compound & space group & method & remark & result & observed \\
\hline
Sr$_{4}$Fe$_{4}$O$_{11}$ (strontium iron oxide) & Cmmm, no. 65 & r2SCAN meta-GGA & - & V/N 11.9 Å³ per atom & volume 12.17 Å³/atom (diffraction) \\
KCr5Te6Se2 & C2/m & r2SCAN meta-GGA & - & maximum atomic magnetic moment μ$_{max}$ 3.09 Bohr magnetons; magnetization 0.48 T; energy of the lowest non-ferromagnetic order relative to the ferromagnetic state 9 meV per magnetic atom & - \\
DyCuF$_{6}$ (dysprosium copper fluoride) & I4/m, no. 87 & r2SCAN meta-GGA & 4f moments left out & maximum atomic magnetic moment μ$_{max}$ 1.25 Bohr magnetons; magnetization 0.00 T; energy of the lowest non-ferromagnetic order relative to the ferromagnetic state -11 meV per magnetic atom & - \\
Rh$_{4}$SrBaAs$_{4}$ & P4/mmm, tetragonal & r2SCAN meta-GGA & - & shear modulus 37 GPa; elastic modulus (E) 96 GPa & - \\
Mn2TlSbSe & I4mm & r2SCAN meta-GGA & - & maximum atomic magnetic moment μ$_{max}$ 4.05 Bohr magnetons; magnetization 0.00 T; energy of the lowest non-ferromagnetic order relative to the ferromagnetic state -372.5 meV per magnetic atom & - \\
RhPb & P6/mmm & the RPA on formation and cohesion (on PBEsol's orbitals) & - & RPA formation energy -0.12 eV atom⁻¹; cohesive energy in the random-phase approximation 4.23 eV atom⁻¹ & formation enthalpy -33 kJ/mol (high-temperature direct synthesis calorimetry) \\
Li3BeF5 & P-421m & r2SCAN meta-GGA & - & V/N 9.2 Å³ per atom & - \\
gamma-NaAlO$_{2}$ & - & r2SCAN meta-GGA & - & crystal density 2.74 g/cm^3; decomposition energy ΔE$_{d}$ (compound minus competing phases) -103 meV per atom; E$_{coh}$ per atom 5.40 eV atom⁻¹ & NaAlO2 (orthorhombic, Pna21): density 2.754 g/cm³ \\
NbBr$_{5}$ (niobium bromide) & P$\bar{1}$, no. 2 & HSE06+D3 & - & calculated band-gap energy 2.44 eV & NbBr5 (phase not stated): band gap 2.0 eV \\
Zn$_{2}$NI & Pnma, no. 62 & r²SCAN+rVV10 & - & crystal density 5.78 g/cm^3; decomposition energy ΔE$_{d}$ (compound minus competing phases) -60 meV per atom; E$_{coh}$ per atom 2.76 eV atom⁻¹ & - \\
TlCuThSe$_{3}$ (thallium copper thorium selenide) & Cmcm, no. 63 & r2SCAN meta-GGA & - & crystal density 7.33 g/cm^3; decomposition energy ΔE$_{d}$ (compound minus competing phases) -36 meV per atom; E$_{coh}$ per atom 4.49 eV atom⁻¹ & - \\
NpTcB4 & Pbam & r2SCAN meta-GGA & the magnetic order is undecided & net magnetization 0.51 μB/atom & - \\